TiVCN (space group R3m), on the lattice of TiNbCN by PBEsol -> electronic DOS in a window of about ±0.2 eV centered on the Fermi energy 0.488 states/eV per atom, average electron speed at the Fermi level 3.780 10⁵ m/s
In$_3$Al$_3$P$_2$Sb$_4$ (space group P3m1) by r²SCAN -> enthalpy of formation -0.29 eV/atom
WMoS$_2$Se$_2$ (space group Pm) by MACE-MPA-0+D3(BJ) (machine-learned potential) (remark: without LO-TO splitting) -> highest Γ-point phonon frequency 412 1/cm
GeSc2Te4 (space group Cmme) by PBE -> average volume per atom 29.2 Å³/atom
Ge$_3$SeTe$_2$ (space group C2/m) by HSE03 -> computed band gap E$_g$ 0.42 eV
Cr3NaN (space group P-4m2) by r²SCAN -> computed band gap E$_g$ 0.00 eV
CsCl-type ZrCu, +1.5% biaxial strain in the (001) plane, other dimensions held by EAM (force field) -> strain energy 5.101 meV/atom, ⟨σ$_∥$⟩ (tension positive) 3.167 GPa
CuNi$_3$ (space group Pm$\bar{3}$m), at 6 GPa by LDA (VWN) (remark: doubtful) -> total magnetic moment per atom 0.31 μB per atom
PdAu3 (space group I4/mmm) by r²SCAN -> electronic DOS in a window of about ±0.2 eV centered on the Fermi energy 0.300 states/eV per atom, average electron speed at the Fermi level 9.779 10⁵ m/s
NbMo$_3$As$_4$ (space group Pm), -0.5% biaxial strain in the (001) plane by PBEsol -> electronic DOS in a window of about ±0.2 eV centered on the Fermi energy 0.591 states/eV per atom, strain energy 0.556 meV/atom, ⟨σ$_∥$⟩ (tension positive) -1.050 GPa
Al$_4$InN$_5$ (space group R$\bar{3}$m) by PBEsol0 -> computed band gap E$_g$ 4.93 eV [measured: Al0.8In0.2N (alloy, P63mc): band gap = 4.44 eV (film, in the basal plane, 300 K, spectroscopic ellipsometry)]
VMo$_3$S$_6$Se$_2$ (space group Pm), on the lattice of TaMo3S6Se2 by PBE+D3(BJ) (remark: doubtful) -> electronic DOS in a window of about ±0.4 eV centered on the Fermi energy 0.257 states/eV per atom
CdGa$_2$O$_4$ spinel by PBE -> computed minimum vertical band gap 1.649 eV [measured: band gap = 3.5 eV (powder, diffuse reflectance)]
alpha-NaS (space group P-62m), at 1 GPa by PET-OMAD-S (machine-learned potential) (remark: without LO-TO splitting) -> highest Γ-point phonon frequency 468 1/cm [measured: NaS (P63/mmc) at ambient pressure: highest zone-centre phonon = 450 cm⁻¹ (powder, Raman)]
InGaP$_2$ (space group P3m1), -0.8% biaxial strain in the (0001) plane by GFN1-xTB (tight binding) -> wavenumber of the lowest-lying optical phonon at the Brillouin zone centre (negative if imaginary) 53.46 1/cm
FeIrMn$_2$ (space group Fm$\bar{3}$m), -1% uniaxial strain along [001] by SevenNet-l3i5 (machine-learned potential) -> average volume per atom 12.7 Å³/atom
Ti$_3$SeS$_2$ (space group Cm), -0.8% uniaxial strain along [100] by CHGNet 0.3.0 (machine-learned potential) -> strain energy 0.244 meV/atom, uniaxial stress (tension positive) -0.633 GPa
Ta$_2$Mo$_2$GeSi$_7$ (space group P4mm) by PET-MAD-S 1.6 (machine-learned potential) -> wavenumber of the lowest-lying optical phonon at the Brillouin zone centre (negative if imaginary) 86.07 1/cm
Sc$_2$InAlGaN$_5$ (space group Cm), +3% biaxial strain in the (001) plane, other dimensions held by PBE -> m$_h$* (harmonic average over directions) 0.688 m_0, ⟨σ$_∥$⟩ (tension positive) 11.91 GPa
WTiV$_2$O$_8$ (space group P2/m), +1.5% uniaxial strain along [001] by MACE-MPA-0 (machine-learned potential) -> strain energy 0.974 meV/atom, uniaxial stress (tension positive) 1.896 GPa
Fe$_2$CoPt$_2$Ni$_3$ (space group Pmm2) by PET-OMat-S (machine-learned potential) -> average volume per atom 12.4 Å³/atom
M-YTaO$_4$ by HSE06@PBE -> computed minimum vertical band gap 6.045 eV [measured: optical gap = 5.0 eV (single crystal, absorption edge from Tauc plots of polarized transmittance)]
Pb$_2$ZnSeTe$_2$ (space group P$\bar{3}$m1) by PET-OMat-S (machine-learned potential) -> wavenumber of the lowest-lying optical phonon at the Brillouin zone centre (negative if imaginary) -30.95 1/cm
PbSiC2 (space group Pmm2), at 0.5 GPa by LDA -> average volume per atom 14.7 Å³/atom